DFT results

Calculations on Hf2RhPd3 in P4mm with r²SCAN yield a reflectance at 589 nm of 38.91 %, a 589 nm refractive index of 2.821, an Im(ñ) at 589 nm of 1.968, a 193 nm refractive index of 1.520 and an Im(ñ) at 193 nm of 2.484. Calculations on monoclinic Ga3Al5As8 (gallium aluminum arsenide) in Cm (+0.75% [001] uniaxial strain) with HSE06@PBE yield a calculated minimum direct band gap of 1.765 eV. With r2SCAN+D3(BJ), we obtain for orthorhombic ClLiO2 in Cmcm an atomic volume of 13.3 A^3/atom. Measurements on ClLiO2 (P42/ncm) find a volume of 14.35 Å³/atom (293 K, diffraction). Calculations on orthorhombic BiNbO4 (bismuth niobium oxide) in Cmc21 (uniaxially strained by +2% along [010], zero transverse strain) with r²SCAN (remark: doubtful) yield an average electron effective mass of 1.06 m_e.